[r2SCAN+rVV10] (11-20) NiAgCu3 surface (R3m, no. 160), film thickness 7.8 Å: work function = 4.34 eV
[HSE12s] (11-20) Sc4PtNi3 surface (R-3m, no. 166), film thickness 11.2 Å: density of states within about 0.2 eV of the Fermi level = 0.539 states/eV per atom
[r2SCAN+SOC] Zr3Nb2Ge3 (P63/mcm, no. 193): density of states within about 0.4 eV of the Fermi level = 0.548 states/eV per atom
[GGA-PBEsol] Ta11Mo5 (Pm, no. 6): density of states within about 0.4 eV of the Fermi level = 0.994 states/eV per atom
[r2SCAN meta-GGA] (110) full-Heusler TiMn2Ge surface, film thickness 8.2 Å (remark: doubtful: it includes the strain energy of another functional's geometry): surface energy = 1.46 J/m2
[Stillinger-Weber (force field)] Zn3Se2S (I-4m2, no. 119): volume = 21.9 Å³/atom
[GAM] Zr3CoSi2 (Pnma): density of states within about 0.4 eV of the Fermi level = 0.743 states/eV per atom
[HSE06 hybrid DFT] Y2CuAl3 (P63/mmc), (10-10) surface, 14.3 Å film: work function = 3.15 eV
[r2SCAN+rVV10] LaRu2NiGa4 (R-3m), (10-10) surface, 3.6 Å film: density of states within about 0.2 eV of the Fermi level = 0.448 states/eV per atom
[r2SCAN meta-GGA] 4H-ZnS (P63mc, no. 186), Ge-on-Zn substitution (site 2 of 2), 1/16 substitution: lattice constant a = 3.821 Å, lattice constant c = 12.66 Å, mean distance from the doped site to its 4 nearest neighbours = 2.557 Å, change in volume per atom = 2.239 %
[DFT-LDA] Ag2CdGeS4 (Pna21, no. 33), Ga-on-Cd substitution, 1/4 substitution: computed widest gap near the Fermi level = 0.465 eV, computed gap between filled and empty levels = 0.000 eV; vs measured: undoped Ag2CdGeS4 (Pna21): optical gap 2.32 eV (at an unstated temperature, by diffuse reflectance spectroscopy)
[MACE-MPA-0 (machine-learned potential)] Co2Al3 (R-3m, no. 166) (remark: without LO-TO splitting): top optical phonon = 315 cm-1
[MACE-MPA-0 (machine-learned potential)] melilite-type Sr2CuSi2O7: shear modulus (Hill average) = 36.29 GPa, Young's modulus (Hill average) = 95.43 GPa, elastic constant C11 = 136.2 GPa, elastic constant C12 = 70.26 GPa, elastic constant C13 = 56.34 GPa, elastic constant C33 = 134.9 GPa
[r2SCAN+SOC] Ir3Rh2 (I4/mmm), (110) surface, 5.7 Å film (remark: doubtful: it includes the strain energy of another functional's geometry): surface energy = 2.93 J/m2
[OFR2] Cs2CeCl6 (P-3m1): volume = 31.2 Å³/atom; vs measured: volume 32.48 Å³/atom (diffraction)
[mBEEF] Pb2Cd2SnSe5 (R-3m, no. 166) (remark: doubtful: it includes the strain energy of another functional's geometry): energy of formation = -0.46 eV/atom
[r2SCAN meta-GGA] ScHf2Zr4Ti (P4/mmm, no. 123), Pb-on-Ti substitution, 1/4 substitution: substitution energy = -1.08 eV
[r2SCAN meta-GGA] CsNa2F3 (Immm, no. 71): mean electron mass = 0.52 m_e
[sX-LDA] (100) ScTaO4 surface (Pmn21, no. 31), film thickness 7.8 Å: ionization energy = 8.72 eV
[GGA-PBEsol] wurtzite ZnTe (P63mc), Fe substituting for Zn, 25% Fe (remark: doubtful: the moment doesn't fit the electron count, so bands are partly filled on this k-mesh): computed gap between filled and empty levels = 0.000 eV
[PET-OMAD-S (machine-learned potential)] Hf4TaSSe9 (P1, no. 1), neutral Hf vacancy (site 2 of 4), 30-atom supercell, referenced to the pure elements (remark: doubtful: it includes the strain energy of another functional's geometry): defect formation energy = 5.48 eV
[r2SCAN+D3(BJ)] Hf2Ti2Te3S3Se2 (P1, no. 1): volume = 24.9 Å³/atom
[HSE06 hybrid DFT] trirutile NiTa2O6, Ag-on-Ta substitution, 1/8 substitution: computed widest gap near the Fermi level = 1.706 eV, computed gap between filled and empty levels = 0.894 eV, net spin moment of the cell = 8 μB, largest spin moment on one atom = 1.762 μB
[SOGGA] WPt5 (R32), neutral Pt vacancy (next to 9 Pt and 3 W), 24-atom cell: density of states within about 0.4 eV of the Fermi level = 0.833 states/eV per atom